Computed values

Cs3K(O2)2 in Pm
functional: hybrid DFT (HSE06)
calculated E<sub>g</sub>: 3.1 eV

tetragonal SrCuN in I4/mmm, tetragonal
functional: DFT (r2SCAN)
volumetric mass density: 4.99 g/cm3
energy relative to competing phases: 10 meV per atom
cohesive energy E<sub>c</sub>: 4.03 eV per atom
N(E<sub>F</sub>): 0.07 per eV per atom

zircon-type YCrO<sub>4</sub>
functional: PBE+U
volumetric mass density: 4.20 g/cm3

orthorhombic KCoMnF<sub>7</sub> in Imma, orthorhombic
functional: r2SCAN+U
heat of formation: -2.6 eV per atom

CaMn2Sb2 in P42mc
functional: r2SCANh
volume per atom: 27 Å3/atom

orthorhombic Ta<sub>2</sub>MnSi<sub>6</sub> in C222, orthorhombic
functional: DFT (PBE)
volumetric mass density: 7.83 g/cm3
energy relative to competing phases: 88 meV per atom
cohesive energy E<sub>c</sub>: 5.64 eV per atom
N(E<sub>F</sub>): 0.23 per eV per atom

trigonal Sr<sub>2</sub>SiO<sub>4</sub> in P-3m1, trigonal
functional: DFT (r2SCAN)
volume per atom: 15 Å3/atom

orthorhombic RbLuMgSe<sub>3</sub> in Cmcm, orthorhombic
functional: r2SCAN+rVV10
net magnetic moment μ: 0.0 Bohr magnetons per atom

Ho2NiPt7 in Pmm2
functional: DFT (r2SCAN)
remark: 4f moments left out
net magnetic moment μ: 0.2 Bohr magnetons per atom

orthorhombic Ag<sub>2</sub>HfCl<sub>4</sub>F<sub>2</sub> in Fmmm, orthorhombic
functional: DFT (r2SCAN)
volume per atom: 26 Å3/atom

monoclinic Hg<sub>3</sub>Te<sub>2</sub>Br<sub>2</sub> in C2, monoclinic
functional: optB86b-vdW
calculated E<sub>g</sub>: 1.6 eV
measured: Hg3Te2Br2 (cubic, I213): band gap 2.7 eV

monoclinic Nb<sub>2</sub>SCl<sub>3</sub> in C2/m, monoclinic
functional: DFT (r2SCAN)
volumetric mass density: 3.95 g/cm3
cohesive energy E<sub>c</sub>: 4.67 eV per atom

LiRhH in P4/mmm
functional: DFT (r2SCAN)
volumetric mass density: 6.66 g/cm3
energy relative to competing phases: 137 meV per atom
N(E<sub>F</sub>): 0.44 per eV per atom

Zn5TeSe4 in I-4m2
functional: G0W0 from r2SCAN (with r2SCAN's spin-orbit coupling added)
calculated minimum direct band gap (G0W0+SOC): 2.15 eV
calculated G0W0+SOC direct–fundamental gap difference: 0.00 eV

monoclinic Li<sub>4</sub>Mn<sub>2</sub>P<sub>3</sub> in C2, monoclinic
functional: DFT (r2SCAN)
net magnetic moment μ: 0.4 Bohr magnetons per atom

hexagonal Sc<sub>3</sub>Hf in P-6m2, hexagonal
functional: DFT (PBE)
heat of formation: 0.0 eV per atom

tetragonal La<sub>3</sub>LuO<sub>4</sub>Br<sub>4</sub> in P4mm, tetragonal
functional: hybrid DFT (HSE06)
heat of formation: -3.1 eV per atom

RbMnBr2Cl2 in R-3
functional: DFT (PBE)
maximum atomic magnetic moment μ<sub>max</sub>: 3.50 μ_B
saturation magnetization: 0.24 T
energy gain of the FM state over the most stable alternative spin configuration: 17 meV per magnetic atom

monoclinic Tl<sub>2</sub>Te<sub>3</sub> in C2/c, monoclinic
functional: the RPA on the volume (on PBEsol's orbitals)
equilibrium volume V<sub>0</sub> within the random phase approximation (RPA): 33.38 Å3/atom
measured: Tl2Te3 (Cc): volume 32.91 Å³/atom (diffraction)

Ba3Ho2O6 in R-3c
functional: hybrid DFT (HSE06)
remark: 4f moments left out
net magnetic moment μ: 0.0 Bohr magnetons per atom

double perovskite Sr2AlTaO6 in Fm-3m
functional: DFT (r2SCAN)
calculated direct gap E<sub>g</sub>^dir: 4.18 eV

cubic CsTlCl<sub>3</sub> in Fm-3m, cubic
functional: DFT (r2SCAN)
bulk modulus B: 20 GPa

hexagonal Ti<sub>5</sub>Si<sub>3</sub>
functional: DFT (r2SCAN)
net magnetic moment μ: 0.0 Bohr magnetons per atom

triclinic Ag<sub>3</sub>F<sub>8</sub> in P-1, triclinic
functional: hybrid DFT (HSE06)
maximum atomic magnetic moment μ<sub>max</sub>: 0.62 μ_B
saturation magnetization: 0.06 T
energy gain of the FM state over the most stable alternative spin configuration: 0.0 meV per magnetic atom

orthorhombic NaClO<sub>4</sub>
functional: PBE0
net magnetic moment μ: 0.0 Bohr magnetons per atom

VFeNi6 in P4/mmm
functional: r2SCAN+rVV10
net magnetic moment μ: 0.6 Bohr magnetons per atom

monoclinic HgBe<sub>2</sub>CrF<sub>6</sub> in C2/m, monoclinic
functional: r2SCAN+U
volumetric mass density: 4.30 g/cm3

tetragonal NiIr<sub>4</sub>Cu<sub>4</sub>Zn in P4/n, tetragonal, spin-paired calculation
functional: DFT (PBE)
volumetric mass density: 14.42 g/cm3
cohesive energy E<sub>c</sub>: 4.92 eV per atom
N(E<sub>F</sub>): 0.85 per eV per atom

tetragonal CaNi<sub>4</sub>Si<sub>2</sub> in I4/mcm, tetragonal
functional: DFT (r2SCAN)
volumetric mass density: 5.89 g/cm3
energy relative to competing phases: 27 meV per atom
cohesive energy E<sub>c</sub>: 4.80 eV per atom
N(E<sub>F</sub>): 0.45 per eV per atom

triclinic As<sub>3</sub>S<sub>6</sub>I in P-1, triclinic
functional: r2SCAN+D4
heat of formation: 0.0 eV per atom

BaBiO2Br in Cmcm
functional: DFT (PBE)
net magnetic moment μ: 0.0 Bohr magnetons per atom

rhombohedral Pt<sub>5</sub>Si<sub>2</sub> in R-3m, rhombohedral
functional: DFT (r2SCAN)
net magnetic moment μ: 0.0 Bohr magnetons per atom